DFT results

1. Ag2InSn (P3m1), (0001) in-plane biaxial strain of -1.6%: r2SCAN meta-GGA (remark: doubtful) density of states N(E) averaged over approximately EF ± 0.2 eV 0.350 states/eV per atom
2. ordered SnS1.5Se0.5 (Imm2), (001) in-plane biaxial strain of +0.75%: DFT (PBEsol) calculated minimum direct band gap 0.662 eV
3. ordered Ta0.5Nb0.5P (Pmm2): PET-OMat-S (machine-learned potential) GH 123.4 GPa, modulus of elasticity (Hill average) 305.7 GPa, Poisson's ratio νH in the Hill approximation 0.239, polycrystalline P-wave velocity 6.439 km s⁻¹, polycrystalline shear wave velocity 3.770 km s⁻¹, Debye temperature from elastic wave velocities 493.3 K
4. ordered Hf0.75Zr0.25O2 (Amm2): SevenNet-l3i5 (machine-learned potential) ΔE relative to the Pmm2 configuration -0.012 meV per atom
5. GeSi7 (Amm2), at 3 GPa: PET-OMAD-S (machine-learned potential) average volume per atom 19.7 Å³/atom
6. MoRuN2 (Pnnm): r2SCAN meta-GGA density of states N(E) averaged over approximately EF ± 0.2 eV 0.720 states/eV per atom
7. Mg4H7F (Amm2), -1.5% uniaxial strain along [010], other dimensions held: HSE06@PBE calculated minimum direct band gap 5.937 eV
8. Ru2PtAg (P3m1), (0001) in-plane biaxial strain of +1.5%: DFT (PBEsol) (remark: doubtful) strain energy Es 9.813 meV per atom
9. Si2GeO6 (C222): DFT-LDA (remark: doubtful) hole effective mass mh* harmonically averaged over directions 2.911 m_0
10. LiTaO3 (Cmcm): DFT (PBE) heat of formation -2.58 eV atom⁻¹; vs observed: LiTaO3 (rhombohedral, R3c): formation enthalpy -1416 kJ/mol (powder, 298 K, oxide melt solution calorimetry with thermochemical cycle)
11. ZrCoH3 (Cmcm): DFT (PBE) average volume per atom 7.9 Å³/atom
12. rock-salt RbCl (Fm-3m): PBE+SOC calculated minimum direct band gap 4.915 eV; vs observed: band gap 8.3 eV
13. Ga4PAs3 (Amm2), -3% biaxial strain in the (001) plane: GFN1-xTB (tight binding) strain energy Es 12.78 meV per atom, mean in-plane stress σ∥ (positive = tensile) -3.003 GPa
14. filled skutterudite LaFe4Sb12, (111) in-plane biaxial strain of +2.25%: DFT (PBEsol) calculated band gap Eg 0.00 eV; vs observed: unstrained LaFe4Sb12 (Im-3): band gap 0 eV (a metal, no gap)
15. Cu2CdSnO4 (C2/m): DFT (PBE) (remark: doubtful: it includes the strain energy of another functional's geometry) heat of formation -0.90 eV atom⁻¹
16. eta-Cu2In (P6_3/mmc), under 6 GPa: DFT (PBEsol) density of states N(E) averaged over approximately EF ± 0.2 eV 0.181 states/eV per atom
17. Y3AlO6 (R3): DFT (PBEsol) average volume per atom 12.5 Å³/atom
18. CoNiB (Ima2): DFT (PBEsol) heat of formation -0.30 eV atom⁻¹
19. ordered Sn0.375Si0.625 (R3m): GFN1-xTB (tight binding) GH 26.02 GPa, modulus of elasticity (Hill average) 68.99 GPa, c11 98.36 GPa, c12 44.15 GPa, c13 46.36 GPa, c33 128.3 GPa
20. CdZnO2 (P4/mmm): r2SCAN+rVV10 D_calc 7.373 g/cm³, average distance from each atom to its closest neighbor 2.096 Å, lattice parameter along the a axis 3.929 Å, cell parameter along the c axis 3.060 Å, avg. NN distance at the Cd site (4 neighbors) 2.490 Å
21. LaLuO3 (P3m1): DFT (PBEsol) hole effective mass mh* harmonically averaged over directions 1.095 m_0
22. Al2PAs (P-4m2), +1.8% shear strain between [100] and [001]: PET-MAD-S 1.6 (machine-learned potential) (remark: without LO-TO splitting) highest Γ-point phonon frequency 410 cm^-1
23. ScAlN2 (C2/m): DFT (PBE) average volume per atom 11.7 Å³/atom
24. Hf3ZrS6Se2 (Pm): PBE+D3(BJ) effective mass of electrons 0.47 m_0
25. NaInO2 (R-3m), +0.8% biaxial strain in the (0001) plane: HSE06@PBE calculated band gap Eg 3.21 eV; vs observed: unstrained NaInO2 (rhombohedral delafossite, R-3m): band gap 3.9 eV (powder, diffuse reflectance spectroscopy)
26. Ga2Al2P3As (Pm): DFT (PBEsol) calculated minimum direct band gap 1.269 eV
27. Heusler VMn2Al (Fm-3m): r2SCAN meta-GGA (remark: doubtful) density of states N(E) averaged over approximately EF ± 0.2 eV 0.406 states/eV per atom, average vF 4.466 10⁵ m/s, DOS spin polarization near EF 16.01 %, largest atomic spin magnetic moment 3.293 μ_B; vs observed: ordered moment 1.5 μB (for Mn, give or take 0.3, by neutron diffraction)
28. Ge2BiSbTe5 (R3m): HSE06 hybrid DFT (remark: doubtful: the step to a band edge, which was taken from another method's bands, may not hold here) calculated band gap Eg 0.36 eV
29. ordered Ca0.5Sr0.5SnO3 (P4/mmm): r2SCAN meta-GGA average volume per atom 13.2 Å³/atom
30. ordered Ga0.5Al1.5O3 (Cm): HSE06@PBE calculated minimum direct band gap 5.519 eV; vs observed: Ga0.5Al1.5O3 (alloy, R-3c): band gap 7.88 eV (film, XPS energy-loss onset)
31. Co2Cu (I4/mcm), under 9 GPa: DFT (PBE) average volume per atom 11.3 Å³/atom
32. hawleyite (CdS): r2SCAN meta-GGA heat of formation -0.82 eV atom⁻¹; vs observed: formation enthalpy -147.6 kJ/mol (powder, 298 K, oxide melt drop solution calorimetry)